DFT results

BiSb3Se2Te4 [Cm, No. 8], 2D sheet, thickness of 2 layers; hybrid DFT (HSE06); theoretical energy gap 0.66 eV
zinc blende ScN [F-43m, No. 216]; GW (G0W0@PBE); theoretical energy gap 3.33 eV; vs experimental value: ScN (Fm-3m): band gap = 0.9 eV
Cd2HgSeTe2 [P3m1, No. 156], (11-20)-oriented surface, t_film = 6.8 Å; HSEsol; theoretical energy gap 1.89 eV
zinc blende SiGe; DFT (LDA); theoretical energy gap 0.43 eV; vs experimental value: Si0.5Ge0.5 (alloy, amorphous): optical gap = 1.45 eV (film, hydrogenated a-Si,Ge:H, about 50 at.% Ge, glow discharge, Tauc plot)
thortveitite-type In2Ge2O7; HSE06@PBE; theoretical energy gap 3.40 eV; vs experimental value: band gap = 4.43 eV
CdZnSe2 [P3m1, No. 156], (11-20)-oriented surface, t_film = 8.3 Å; DFT (PBEsol); theoretical energy gap 1.75 eV; vs experimental value: bulk CdZnSe2 (alloy, F-43m): band gap = 2.1 eV (experimental value quoted from Adachi's 2009 compilation)
Al4PAs3 [Cm, No. 8], (010)-oriented surface, t_film = 8.0 Å; DFT (PBE); theoretical energy gap 1.21 eV
PtS [P4_2/mmc, No. 131], (101)-oriented surface, t_film = 12.1 Å; DFT (PBE); theoretical energy gap 0.40 eV; vs experimental value: bulk PtS (P42/mmc): optical gap = 0.8 eV (300 K, direct)